Computed values

HSE06+D3(BJ) run on C₂₆H₁₇F₂NO₄ (No. 2), at 6 GPa (remark: doubtful: the cell isn't fully relaxed) finished: volume = 8 Å³ per atom [expt.: C26H17F2NO4 (P-1) at ambient pressure: volume 10.11 Å³/atom (173 K, diffraction)]
GGA-PBEsol run on CuFe₄AlTe₈ (No. 111) (remark: not the ground state) finished: density = 6.120 g/cm³, mean distance to the nearest neighbour = 2.504 Å, lattice constant a = 5.607 Å, lattice constant c = 11.52 Å, mean distance from the Fe site to its 4 nearest neighbours = 2.493 Å
GGA-PBEsol run on La₈W₂Te₄SeS (No. 12), on the lattice of La8Sb2Te4SeS finished: elastic Debye temperature = 197.6 K
r²SCAN run on MgAuF₅ (No. 2) finished: lowest optical phonon at the zone centre (negative if imaginary) = 130.8 cm⁻¹
evGW0@r2SCAN run on γ-InSe, +1.2% biaxial strain in the (10-10) plane finished: calculated band gap = 1.5 eV [expt.: unstrained InSe (rhombohedral, R3m): band gap 1.32 eV (indirect)]
SevenNet-l3i5 (machine-learned potential) run on La2PtBi2 (P63/mmc) finished: energy of formation = -1.0 eV per atom
HSE06+D3 run on C6H10Br2HgN2S4 (P-1), at 3 GPa finished: volume = 12 Å³ per atom [expt.: C6H10Br2HgN2S4 (P-1) at ambient pressure: volume 14.02 Å³/atom (293 K, diffraction)]
PET-OMat-S (machine-learned potential) run on NiPd3 (Cmmm), on the lattice of PtPd3 finished: shear modulus (Hill average) = 41.02 GPa, Young's modulus (Hill average) = 110.4 GPa, Poisson's ratio (Hill average) = 0.346, longitudinal speed of sound in a polycrystal = 4.121 km/s, transverse speed of sound in a polycrystal = 2.001 km/s, elastic Debye temperature = 269.6 K
GGA-PBEsol run on Sr2Hg3ZnGa4 (P-4m2) finished: energy of formation = -0.4 eV per atom
PET-OMAD-S+D3(BJ) (machine-learned potential) run on CF₄ (No. 15), at 2 GPa (remark: without LO-TO splitting) finished: top optical phonon = 1264 cm⁻¹
G0W0+BSE run on AlBN₂ (No. 160), on the lattice of GaBN2 finished: refractive index at 589 nm with excitons = 2.204
MACE-MPA-0 (machine-learned potential) run on CeBiTe (No. 129), -3% biaxial strain in the (100) plane finished: volume = 31 Å³ per atom
r²SCAN run on Pb₅SnS₃Te₃ (No. 156) (remark: doubtful) finished: mean electron mass = 0.28 electron masses
r²SCAN run on rock-salt SnS (Fm-3m) finished: volume = 25 Å³ per atom [expt.: volume 24.39 Å³/atom (diffraction)]
GGA-PBEsol run on TaCoNi (No. 63) finished: lowest optical phonon at the zone centre (negative if imaginary) = 115.9 cm⁻¹
r2SCAN0+SOC run on AgTaF₆ (No. 132) finished: volume = 15 Å³ per atom [expt.: volume 14.98 Å³/atom (diffraction)]
r²SCAN run on LiBa2RuO6 (I4/mmm), on the lattice of LiSr2RuO6 finished: bulk modulus = 148 GPa
optB88-vdW run on VNbO₅ (No. 129), -0.75% uniaxial strain along [100] finished: volume = 13 Å³ per atom
r²SCAN run on Rb₂HgSnSe₄ (No. 121) finished: mean electron mass = 0.27 electron masses
r²SCAN run on Hf₂W₂C₃ (No. 12) finished: energy of formation = -0.7 eV per atom
PET-OMat-S (machine-learned potential) run on YZn₂Ga₆ (No. 191) finished: volume = 19 Å³ per atom
HSE run on YCo2Al2 (I4/mmm) finished: lowest optical phonon at the zone centre (negative if imaginary) = 128.1 cm⁻¹
WC run on half-Heusler HfNiSn (No. 216) finished: bulk modulus = 140 GPa
TASK run on LaSH (No. 187), at 3 GPa finished: calculated band gap = 3.1 eV